{"formula": "Sc4Al3N7", "sg": "R-3m, no. 166", "xc": "HSE06 hybrid DFT", "computed smallest direct gap [eV]": 2.844}
{"formula": "As2S3", "case": "ultrathin sheet, uniaxial strain ε_yy = -1%, y in-plane and ⊥ shortest lattice vector", "xc": "HSE06@PBE", "computed smallest direct gap [eV]": 3.114}
{"formula": "alpha-Hf", "case": "uniaxial strain ε = +1% along [11-20]", "xc": "PET-OMAD-S (machine-learned potential)", "energy relative to the unstrained cell [meV/atom]": 0.781, "uniaxial stress, positive in tension [GPa]": 1.155}
{"formula": "ScCo3P2", "sg": "P6/mmm", "case": "+1.2% shear strain between [1-100] and [0001]", "xc": "GGA-PBE", "mean distance to the nearest neighbour [Å]": 2.343, "shortest distance from Sc to its first shell of neighbours [Å]": 2.893, "longest distance from Sc to its first shell of neighbours [Å]": 3.428}
{"formula": "ScBi2RuO6", "sg": "R3, no. 146", "xc": "PET-OMat-S (machine-learned potential)", "shear modulus (Hill average) [GPa]": 44.43, "Young's modulus (Hill average) [GPa]": 117.9, "elastic constant C11 [GPa]": 201.1, "elastic constant C12 [GPa]": 122.7, "elastic constant C13 [GPa]": 80.69, "elastic constant C33 [GPa]": 118.2}
{"formula": "Li2AuGa", "sg": "F-43m, no. 216", "xc": "PET-OMAD-S (machine-learned potential)", "volume [Å³ per atom]": 14.4, "measured": "volume = 14.81 Å³/atom (diffraction)"}
{"formula": "Mo3CrN4", "sg": "P-3m1, no. 164", "xc": "GGA-PBEsol", "lowest optical phonon at the zone centre (negative if imaginary) [cm⁻¹]": 141.1}
{"formula": "AlBP2", "sg": "R3m", "xc": "DFT-LDA", "elastic constant C33 [GPa]": 291.5, "elastic constant C44 [GPa]": 62.30, "Poisson's ratio (Hill average)": 0.229, "Vickers hardness (empirical estimate) [GPa]": 11.15, "longitudinal speed of sound in a polycrystal [km/s]": 8.896, "transverse speed of sound in a polycrystal [km/s]": 5.274}
{"formula": "anhydrite (CaSO4)", "sg": "Cmcm, no. 63", "xc": "MACE-MPA-0 (machine-learned potential)", "remark": "without LO-TO splitting", "top optical phonon [cm⁻¹]": 1074, "measured": "highest zone-centre phonon = 1160 cm⁻¹ (Raman)"}
{"formula": "MgZn3O4", "sg": "Pm, no. 6", "case": "+1.5% equibiaxial strain in (010)", "xc": "PBE0@PBE", "computed band gap [eV]": 3.59, "measured": "MgZn3O4 (alloy, P63mc): band gap = 3.83 eV (film, optical absorption)"}
{"formula": "SnPtS4", "sg": "C2/m", "case": "-1.5% uniaxial strain along [001]", "xc": "PET-OMat-S+D3(BJ) (machine-learned potential)", "volume [Å³ per atom]": 20.7}
{"formula": "Al2AsSb", "sg": "P3m1, no. 156", "case": "-3% equibiaxial strain in (0001)", "xc": "WC", "energy relative to the unstrained cell [meV/atom]": 20.69, "mean in-plane stress, positive in tension [GPa]": -4.425}